Computed values

r2SCAN run on monoclinic CeY₂PuP₄ (space group P2/m, No. 10) finished: volume = 23.9 Å^3/atom
r2SCAN run on rhombohedral Cu₆Au₈Ga (space group R3̄, No. 148) finished: volume = 16.2 Å^3/atom
r2SCAN run on orthorhombic Ti₂Zn₃Al₃ (space group Pmmm, No. 47) finished: volume = 14.9 Å^3/atom
r2SCAN run on trigonal AgCuGeF₆ (space group P3̄1c, No. 163) finished: volume = 13.8 Å^3/atom
r2SCAN run on monoclinic Ca₈PdGa₂ (space group C2/m, No. 12) finished: volume = 30.2 Å^3/atom
r2SCAN run on orthorhombic BaCuTiS₃ (space group Cmcm, No. 63) finished: volume = 20.5 Å^3/atom
r2SCAN+rVV10 run on cubic uranium monoantimonide (USb) (space group Pm3̄m, No. 221) finished: volume = 26.1 Å^3/atom [expt.: USb (Fm-3m): volume 29.85 Å³/atom (diffraction)]
r2SCAN run on orthorhombic CsLi₃Y₂S₅ (space group Cmcm, No. 63) finished: volume = 22.7 Å^3/atom
r2SCAN run on CeU3Pu2N6 (space group C2/m) finished: volume = 15.2 Å^3/atom
r2SCAN run on orthorhombic Na₂PdAuIn₄ (space group Amm2, No. 38) finished: volume = 22.6 Å^3/atom
r2SCAN+rVV10 run on tetragonal CsTlIn₂Br₈ (space group I4̄, No. 82) finished: volume = 37.2 Å^3/atom
r2SCAN run on MgZrRh4Zn2 (space group P4/mmm) finished: volume = 14.6 Å^3/atom
r2SCAN run on MgAu5Ga (space group P4/mmm) finished: volume = 17.9 Å^3/atom
r2SCAN run on cubic Mn₃Al (space group Fm3̄m, No. 225) finished: volume = 14.7 Å^3/atom
r2SCAN run on hexagonal MgHf₄GaC₂ (space group P6̄m2, No. 187) finished: volume = 17.2 Å^3/atom
r2SCAN run on tetragonal Sc₄Co₅Al (space group P4/mmm, No. 123) finished: volume = 14.7 Å^3/atom